Simulation summary

Within optPBE-vdW, Zr3Nb3C4 (C2) is found to have a density of states within about 0.2 eV of the Fermi level of 0.651 states/eV per atom.
Within SOGGA, In4P3Sb (Amm2) is found to have an elastic Debye temperature of 254.8 K.
Ir5Ni (P4/mmm) was studied in SevenNet-0 (machine-learned potential), where its lowest optical phonon at the zone centre (negative if imaginary) equals 45.19 cm⁻¹.
MgPt6Ag (Fm-3m) was studied in DFT-r2SCAN, where its energy of formation equals -0.30 eV per atom.
Within r2SCAN+rVV10, LaPt3Cu2 (P6/mmm) (same cell size and shape as LaNi3Cu2) is found to have a density of states within about 0.2 eV of the Fermi level of 0.440 states/eV per atom.
Within DFT-r2SCAN, AlCu (P6/mmm) (+2.4% [1-100] uniaxial strain) is found to have a density of states within about 0.2 eV of the Fermi level of 0.284 states/eV per atom and a uniaxial stress, positive in tension of 3.253 GPa.
PtCuAl2 (Fm-3m) was studied in DFT-HSE06, where its calculated band gap equals 0.00 eV.
Within SCAN+rVV10, MgSc2O4 (R3m) is found to have a calculated band gap of 4.59 eV.
TaBTe (R-3m) was studied in r2SCAN+D3(BJ), where its density of states within about 0.2 eV of the Fermi level equals 0.152 states/eV per atom.
Within DFT-HSE06, Zr2RuCo3 (R-3m) (remark: doubtful: the cells may be in different spin or electronic states, so their differences needn't come from the stated change; without LO-TO splitting) is found to have a top optical phonon of 309 cm⁻¹.
Within DFT-r2SCAN, ZrRu2Ge (Fm-3m) (on the lattice of TiRu2Ge) is found to have a calculated smallest direct gap of 0.317 eV.
FrTl2TaO4 (I-42m) was studied in DFT-r2SCAN, where its lowest optical phonon at the zone centre (negative if imaginary) equals -40.99 cm⁻¹.
Within DFT-HSE06, SnTi3CGe3 (P3m1) is found to have a density of states within about 0.2 eV of the Fermi level of 0.470 states/eV per atom.
Within DFT-HSE06, Cd3In2GaP3Se3 (Cm) (at 1 GPa) is found to have a volume of 25.7 Å³ per atom.
Ba2WO5 (Pnma) was studied in DFT-PBEsol (remark: without LO-TO splitting), where its top optical phonon equals 829 cm⁻¹.
RbKI2O6 (Pm) was studied in DFT (LDA), where its volume equals 16.4 Å³ per atom.
Within DFT-r2SCAN, InB3As2Sb2 (P-4m2) (same cell size and shape as InB3P2Sb2) is found to have a lowest optical phonon at the zone centre (negative if imaginary) of 51.05 cm⁻¹.
Within DFT-r2SCAN, rutile germanium(IV) oxide (P42/mnm) is found to have a lattice constant a of 4.414 Å, a lattice constant c of 2.878 Å, a density of 6.197 g/cm³, a mean distance to the nearest neighbour of 1.881 Å, a shortest distance from O to its first shell of neighbours of 1.881 Å and a longest distance from O to its first shell of neighbours of 1.909 Å. Experiment gives it a = 4.394, c = 2.852 Å (rutile) and a density of 6.239 g/cm³ (tetragonal, 298 K).
Ba2CaWO6 (C2/m) (-1% uniaxial strain along [001]) was studied in DFT-PBEsol, where its calculated smallest direct gap equals 2.955 eV. Measurements on unstrained Ba2CaWO6 (I4/m) find a band gap of 3.6 eV (powder, diffuse reflectance).
K2CdBr2Cl2 (C2/m) was studied in DFT-r2SCAN, where its volume equals 30.6 Å³ per atom.
LiIrS2 (P-3m1) was studied in rev-vdW-DF2 (remark: without LO-TO splitting), where its top optical phonon equals 356 cm⁻¹.
Within DFT-HSE06, Sc2InYN4 (P4mm) is found to have a calculated band gap of 1.41 eV.
AgCu2Al4 (I4/mmm) was studied in DFT-r2SCAN, where its density equals 5.288 g/cm³, its mean distance to the nearest neighbour equals 2.597 Å, its lattice constant a equals 6.105 Å, its lattice constant c equals 5.777 Å and its mean distance from the Ag site to its 8 nearest neighbours equals 2.597 Å.
L10 AuCu (P4/mmm) was studied in PET-OMAD-S (machine-learned potential), where its volume equals 14.2 Å³ per atom. When it is measured, the volume is 14.39 Å³/atom (diffraction).
Within rVV10, SnBrI3 (P21) (at 2 GPa) is found to have a volume of 37.3 Å³ per atom.
HfRhCuAl (F-43m) was studied in DFT-r2SCAN, where its density equals 10.19 g/cm³, its mean distance to the nearest neighbour equals 2.700 Å, its lattice constant a equals 6.235 Å and its mean distance from the Rh site to its 8 nearest neighbours equals 2.700 Å.
Sn2TaSe4Te2 (C2/m) ((001) plane strained biaxially by +0.5%) was studied in r2SCAN+D3(BJ), where its volume equals 27.8 Å³ per atom.
TiPdPtGa (F-43m) was studied in MACE-MPA-0 (machine-learned potential) (remark: without LO-TO splitting), where its top optical phonon equals 174 cm⁻¹.
Within DFT-r2SCAN, VCr2SiC4 (P3m1) is found to have a density of 4.597 g/cm³, a mean distance to the nearest neighbour of 1.896 Å, a lattice constant a of 3.198 Å, a lattice constant c of 9.425 Å and a mean distance from the V site to its 4 nearest neighbours of 1.935 Å.
Within DFT (LDA), Ga2AlBP4 (R3m) is found to have a calculated smallest direct gap of 0.923 eV.
Within DFT-r2SCAN, Sc2InGaN4 (Cmmm) is found to have a density of 6.053 g/cm³, a mean distance to the nearest neighbour of 2.201 Å, a lattice constant a of 6.336 Å, a lattice constant b of 9.087 Å, a lattice constant c of 3.150 Å and a mean distance from the Ga site to its 6 nearest neighbours of 2.181 Å.
Cd3ZnO4 (P-43m) was studied in DFT-HSE06, where its energy of formation equals -1.13 eV per atom.